DFT results

rock-salt GeC in Fm-3m | GAM | volume 10 Å³ per atom
ThSnS<sub>3</sub> in P2<sub>1</sub>/m | HSE | volume 25 Å³ per atom
Tl<sub>3</sub>MnCl<sub>5</sub> in I4/mcm | r²SCAN | volume 29 Å³ per atom
C<sub>6</sub>H<sub>10</sub>F<sub>6</sub>N<sub>2</sub>Si in P2/c, at 2 GPa | PET-MAD-S 1.6+D3(BJ) (machine-learned potential) | volume 8 Å³ per atom; vs measured: C6H10F6N2Si (P2/c) at ambient pressure: volume 9.40 Å³/atom (100 K, diffraction)
Nb<sub>2</sub>Ge<sub>3</sub> in C2/m | GGA-PBEsol | volume 16 Å³ per atom
r-TiAl<sub>2</sub>, -1.5% biaxial strain in the (001) plane | GGA-PBEsol | volume 15 Å³ per atom; vs measured: unstrained TiAl2 (Cmmm): volume 16.09 Å³/atom (diffraction)
rock-salt ZnS | PBEsol+D3(BJ) | volume 15 Å³ per atom; vs measured: ZnS (10-layer polytype, P63mc): volume 19.76 Å³/atom (diffraction)
Bi<sub>2</sub>Te<sub>3</sub> in C2/m | vdW-DF2 | volume 41 Å³ per atom; vs measured: Bi2Te3 (R-3m): volume 33.87 Å³/atom (diffraction)
Cu4Ag2Al9 in C2/m | GGA-PBEsol | volume 15 Å³ per atom
WCo<sub>4</sub>Al<sub>3</sub> in I4/mmm | r2SCAN+rVV10 | volume 12 Å³ per atom
ZrBi2 in Pnma | GGA-PBEsol | volume 26 Å³ per atom
Pb<sub>2</sub>CdNSb in P4/mmm | PET-OMat-S (machine-learned potential) | volume 25 Å³ per atom
Ag2CdGeTe4 in I-42m, -4.5% uniaxial strain along [100] | r²SCAN | volume 32 Å³ per atom
pyrite-type ZnO<sub>2</sub> | r²SCAN | volume 10 Å³ per atom
Lu<sub>2</sub>AsBi in P4/nmm | GGA-PBEsol | volume 29 Å³ per atom
Y4HfZr3O14 in R-3m | SevenNet-0+D3(BJ) (machine-learned potential) | volume 13 Å³ per atom
La2AgPtGa4Al8 in I4/mmm | r²SCAN | volume 19 Å³ per atom
Hf<sub>2</sub>RhCu<sub>3</sub>Al<sub>2</sub> in P3m1 | r2SCAN+rVV10 | volume 15 Å³ per atom
Ca<sub>3</sub>Ga in P4/mmm | MS-B86bl | volume 35 Å³ per atom
InSc<sub>7</sub>N<sub>8</sub> in R-3m | SevenNet-0 (machine-learned potential) | volume 12 Å³ per atom
Sc<sub>5</sub>Co<sub>4</sub>Pd in P4/mmm, -1% biaxial strain in the (001) plane | GGA-PBEsol | volume 15 Å³ per atom
Tl<sub>2</sub>SeCl<sub>4</sub>Br<sub>2</sub> in I4/mmm, -3% biaxial strain in the (001) plane | GGA-PBEsol | volume 26 Å³ per atom
Sr<sub>4</sub>Sn<sub>3</sub>O<sub>10</sub> in I4/mmm, +0.8% biaxial strain in the (100) plane | MACE-MPA-0 (machine-learned potential) | volume 15 Å³ per atom
C8H16N2O8S2 in P-1, at 6 GPa | r2SCAN+D3(BJ) (remark: doubtful: the cell isn't fully relaxed) | volume 8 Å³ per atom; vs measured: C8H16N2O8S2 (P-1) at ambient pressure: volume 9.32 Å³/atom (295 K, diffraction)